Simulation summary

tetragonal BaCuFSe (P4/nmm), geometry: r2SCAN
functional: DD-RSH-CAM with spin-orbit coupling
computed band gap: 3.3 eV
expt.: band gap = 3.0 eV (optical measurement)

rhombohedral Bi2Se3 (R-3m)
functional: DFT (PBE)
volume: 32 Å³ per atom
expt.: volume = 28.38 Å³/atom (diffraction)

hexagonal CRe2 (P6_3/mmc)
functional: PET-OMAD, Reuss's bound at 300 K, on a structure that the potential relaxed and DFT didn't
bulk modulus: 395 GPa
expt.: bulk modulus = 375 GPa (single crystal, single-crystal XRD under compression)

cubic FeAl2O4 (iron aluminate) (Fd-3m)
functional: HSE06+D3
remark: D3 may have made this false; near a switch in D3
elastic constant C33: 282 GPa
elastic constant C44: 124 GPa
elastic constant C66: 124 GPa
expt.: C44 = 133.5 GPa (hercynite, spinel, single crystal, 298 K)

huanzalaite (magnesium tungstate)
functional: LDA, under hydrostatic pressure
bulk modulus: 157 GPa
expt.: bulk modulus = 160 GPa (wolframite, powder, high-pressure x-ray diffraction)

wolframite-type manganese tungstate
functional: BEEF-vdW, under hydrostatic pressure
bulk modulus: 112 GPa
expt.: bulk modulus = 131 GPa (single crystal, high-pressure single-crystal diffraction of Macavei and Schulz)

bcc tungsten
functional: OFR2
isotropic shear modulus: 158 GPa
isotropic Young's modulus: 407 GPa
isotropic Poisson's ratio: 0.292
elastic constant C11: 552 GPa
elastic constant C12: 214 GPa
elastic constant C13: 214 GPa
expt.: shear modulus = 150 GPa, Young's modulus = 411 GPa (isotropic), Poisson's ratio = 0.29 (wire), C11 = 501 GPa (cubic, single crystal, 293 K), C12 = 204.5 GPa (single crystal, 300 K, adiabatic)

δ-MoN (P63mc)
functional: r2SCAN+rVV10
cohesive energy: 5.99 eV per atom

orthorhombic Ba2HgS5 (Pnma)
functional: optB88-vdW
energy of formation: -1.3 eV per atom

B2 CuSc
functional: r2SCAN meta-GGA
lattice constant a: 3.236 Å
expt.: a = 3.256 Å (CsCl type, 298 K)

pyrochlore silver antimonate, geometry: r2SCAN
functional: r2SCAN0
computed least direct gap: 3.23 eV
expt.: optical gap = 2.3 eV (at room temperature, by spectroscopic ellipsometry, on a polished pressed pellet)

α-MnMoO4 (C2/m)
functional: r2SCANh
remark: in its own antiferromagnetic order
net moment: 0.0 μB per atom

La2MgTiO6 (P21/c)
functional: DFT-LDA
lattice constant a: 5.480 Å
lattice constant b: 5.507 Å
lattice constant c: 9.479 Å
cell angle β: 125.22 degrees
expt.: a = 5.564 Å (powder XRD, on the paper's own axes)

trigonal Ba3NiTa2O9 (barium nickel tantalate) (P-3m1)
functional: HSE06+D3
spin moment of Ni: 1.74 μB

orthorhombic Ag2WO4 (silver tungstate) (Pnn2), geometry optimized with HSE06
functional: HSE06 with spin-orbit coupling
computed band gap: 3.3 eV
expt.: optical gap = 3.22 eV (at an unstated temperature, on a commercial sample)

cubic EuTiO3 (europium titanate) (Pm-3m)
functional: HSEsol
remark: in its own antiferromagnetic order
net moment: 0.0 μB per atom
expt.: EuTiO3 (I4/mcm): saturation moment per atom = 1.386 μB (powder, in a saturating field, 1.3 K, saturation magnetisation above 1.4 T)